- monoclinic Ag₈Zn₂Ga(110) surface (#12), 7.8 Å film: r²SCAN+SOC density of states within about 0.2 eV of the Fermi energy 0.277 states/eV per atom
- RbAgO2 (C2/c), N substituting for O, 1 in 16: B3LYP calculated widest DOS gap near the Fermi level EF 3.074 eV, calculated HOMO-LUMO gap 3.074 eV, total spin moment per cell 1 Bohr magnetons, largest local magnetic moment (spin contribution) 0.853 Bohr magnetons
- tetragonal MnIr₃Al₂ (#123), V_Al[0], 24-atom cell: optB86b-vdW+SOC density of states within about 0.4 eV of the Fermi energy 0.559 states/eV per atom, total spin moment per cell 0.466 Bohr magnetons, largest local magnetic moment (spin contribution) 3.310 Bohr magnetons, maximum on-site orbital magnetic moment (absolute value) 0.114 Bohr magnetons
- Hf₂PtS₃Se₃, V_S[0] (site 2 of 3) in a sheet, 27-atom cell: optB86b-vdW electron affinity (EA) 5.5 eV
- rhombohedral BSiPN₄ (#146), Fᵢ[0], 49-atom cell: HSE06 calculated widest DOS gap near the Fermi level EF 5.523 eV, calculated HOMO-LUMO gap 0.000 eV
- trigonal ZrSnS₃Te (#156), Liᵢ[0], 24-atom cell, from the pure elements: HSE06+D3(BJ) (remark: doubtful: it includes the strain energy of another functional's geometry) formation energy E_f -1.8 eV
- monoclinic lanthanum orthoniobate: HSE06 lattice constant a 7.407 angstrom, b lattice parameter 11.57 angstrom, lattice parameter c 5.243 angstrom, mass density 5.872 g/cc, average distance from each atom to its closest neighbor 1.961 angstrom, ∠(a, c) of the conventional cell 131.9 degrees [measured: a = 7.358, b = 11.538, c = 5.213 Å (single crystal, single-crystal X-ray diffraction, on the paper's own axes), density 5.906 g/cm³ (monoclinic, powder, X-ray density, XRD unit cell)]
- rhombohedral CdRhF₆ (#148), Rhᵢ[0], 32-atom cell: r²SCAN+rVV10 total spin moment per cell 0.993 Bohr magnetons, largest local magnetic moment (spin contribution) 0.580 Bohr magnetons